DFT results

Ca3PtZn3 in P-1, Ag substituting for Pt, 1 in 4
functional: rev-vdW-DF2
density of electronic states g(E) within roughly 0.4 eV on either side of the Fermi level: 0.618 states/eV per atom

CaSn2 in R-3m
functional: r2SCAN+SOC
density of electronic states g(E) within roughly 0.4 eV on either side of the Fermi level: 0.191 states/eV per atom

TiPtPd2 in P4/mmm
functional: MS-B86bl
remark: doubtful: the average over energy may be far from the value at the Fermi level itself, and can even change the other way
density of electronic states g(E) within roughly 0.4 eV on either side of the Fermi level: 0.553 states/eV per atom

MgTaRuCo in F-43m, substitutional nickel on the cobalt site (Ni_Co), 1/8 substitution
functional: HSE
density of electronic states g(E) within roughly 0.4 eV on either side of the Fermi level: 0.223 states/eV per atom

Ta2Ru3In in P4/mmm, neutral tantalum vacancy (V_Ta), 24-atom host supercell
functional: r²SCAN
density of electronic states g(E) within roughly 0.4 eV on either side of the Fermi level: 0.213 states/eV per atom

Y2Pd3RhGe4 in C222, substitutional indium on the palladium site (In_Pd) (4-fold site), 1/9 substitution
functional: r2SCAN+rVV10
density of electronic states g(E) within roughly 0.4 eV on either side of the Fermi level: 0.476 states/eV per atom

NiAg2Al5 in R3m, substitutional gold on the silver site (Au_Ag) (next to 6 Ag and 6 Al), 1/8 substitution
functional: r²SCAN
density of electronic states g(E) within roughly 0.4 eV on either side of the Fermi level: 0.403 states/eV per atom

LaFeO3 in Pnma
functional: r²SCAN
density of electronic states g(E) within roughly 0.4 eV on either side of the Fermi level: 0.346 states/eV per atom
spin polarisation near the Fermi level: -40.57 %
maximum site-projected spin moment: 3.556 Bohr magnetons
measured: ordered moment = 4.65 μB (for Fe, 43 K, neutron powder diffraction)

Mo3Pd13 in Amm2, substitutional platinum on the palladium site (Pt_Pd) (site 1 of 7), 1/26 substitution
functional: r2SCAN+rVV10
density of electronic states g(E) within roughly 0.4 eV on either side of the Fermi level: 0.839 states/eV per atom

PtTe in R-3m, substitutional vanadium on the platinum site, 1/14 substitution
functional: HSE
density of electronic states g(E) within roughly 0.4 eV on either side of the Fermi level: 0.377 states/eV per atom

ScHfTi2Sb2 in I4mm, substitutional tantalum on the titanium site (Ta_Ti), 1/10 substitution
functional: GGA-PBEsol
density of electronic states g(E) within roughly 0.4 eV on either side of the Fermi level: 0.775 states/eV per atom

full-Heusler MnCo2Ge, substitutional tin on the cobalt site (Sn_Co), 1/16 substitution
functional: r²SCAN
density of electronic states g(E) within roughly 0.4 eV on either side of the Fermi level: 0.313 states/eV per atom
spin polarisation near the Fermi level: 40.74 %
net spin magnetisation per cell: 44.97 Bohr magnetons
maximum site-projected spin moment: 3.462 Bohr magnetons